First-principles data

At the MACE-MPA-0 (machine-learned potential) level, M'-type dysprosium tantalate (remark: not the ground state) shows an E$_{f}$ of -3.46 eV per atom.
According to PBEsol, magnesium germanium nitride (MgGeN$_{2}$) (R3m) (remark: doubtful: the gap is so narrow that the bands may be inverted) has a m$_{e}$* of 0.10 m₀.
At the PBE level, the B2 cobalt aluminide(110) surface (Pm$\bar{3}$m) (film thickness 6.0 Å) shows a DOS near E$_{F}$ (about ±0.2 eV) of 0.887 states/eV per atom.
According to WC, the (110) facet of tin disulfide (SnS$_{2}$) (I$\bar{4}$2d) (film thickness 11.7 Å) has a surface energy σ of 0.60 J/m².
According to PBEsol, reidite-type hafnium silicate has a V/N of 9.7 Å^3/atom. In experiments on HfSiO4 (I41/amd), the volume is 10.73 Å³/atom (diffraction).
At the PBE level, a neutral Ru vacancy (site 1 of 2) in ScRu2 (P63/mmc) (36-atom cell, Ru-rich) shows an E$_{form}$ of 1.58 eV.
At the PBE level, YSc$_{2}$GaAlN$_{5}$ (Cm) shows a computed bandgap energy of 0.92 eV.
According to HSEsol, the (11-20) surface of InAl2P3 (P3m1) (7.9 Å film) has a computed bandgap energy of 2.02 eV.
At the HSE06@PBE level, the InAl$_{2}$N$_{3}$(11$\bar{2}$0) surface (P3m1) (film thickness 4.9 Å) shows a computed lowest direct bandgap of 1.847 eV.
At the PBE level, H$_\text{i}$[0] in A15 Ta$_{3}$Sb (32-site supercell, μ_Sb at the Sb-rich limit) shows an E$_{form}$ of -0.08 eV.
According to PBE, the Ni$_{3}$IrGe$_{2}$Si$_{2}$(100) surface (I4mm) (film thickness 9.3 Å) has a DOS near E$_{F}$ (about ±0.2 eV) of 0.415 states/eV per atom.
According to PBEsol, the CsRbPtCl$_{6}$(110) surface (F$\bar{4}$3m) (film thickness 7.4 Å) has an ionization energy of 6.77 eV.
At the LDA level, a neutral P interstitial in MoP (P3m1) (36-atom cell) shows a DOS near E$_{F}$ (about ±0.4 eV) of 0.421 states/eV per atom.
According to PBEsol, the CoNiB(010) surface (Ima2) (film thickness 9.8 Å) has an average nearest-neighbour interatomic distance of 2.015 Å, a vertical distance between the film's topmost and bottommost nuclei of 8.858 Å and a shortest interatomic distance of 1.906 Å.
According to PBE, NiCo2S4 (I41/amd) has a unit cell dimension a of 6.606 Å and a c-axis length of 9.342 Å.
At the MACE-MPA-0 (machine-learned potential) level, Sn$_{2}$GeSiO$_{8}$ (I$\bar{4}$) shows an E$_{f}$ of -1.94 eV per atom.
At the PBE level, wurtzite AlP (P63mc) shows a V/N of 20.9 Å^3/atom.
According to PET-MAD-S 1.6 (machine-learned potential), a substitutional vanadium impurity at the rhenium site in cubic rhenium trioxide (on 1 of 8 sublattice sites) has a substitution energy E$_{sub}$ of -1.65 eV.
At the PBE level, the NbW(100) surface (Cmme) (film thickness 9.7 Å) shows an average nearest-neighbour interatomic distance of 2.636 Å, a vertical distance between the film's topmost and bottommost nuclei of 8.118 Å and a shortest interatomic distance of 2.559 Å.
At the RPBE level, the In$_{3}$P$_{2}$As(010) surface (Imm2) (film thickness 19.2 Å) shows a surface energy σ of 0.51 J/m².
According to PBE+D3(BJ), InGa3Se4 (P3m1) has a unit cell dimension a of 3.836 Å and a c-axis length of 16.09 Å.
At the GFN1-xTB (tight binding) level, Si$_{5}$GeC$_{6}$ (P31m) shows a V/N of 11.8 Å^3/atom.
At the LDA level, a nanosheet of MnFePBr (Pmm2) (4L) (remark: doubtful) shows a vacuum work function of 5.29 eV.
According to PBEsol+D3(BJ), the (11-20) surface of CdZnTe2 (R3m) (9.0 Å film) has an electron affinity (EA) of 3.87 eV.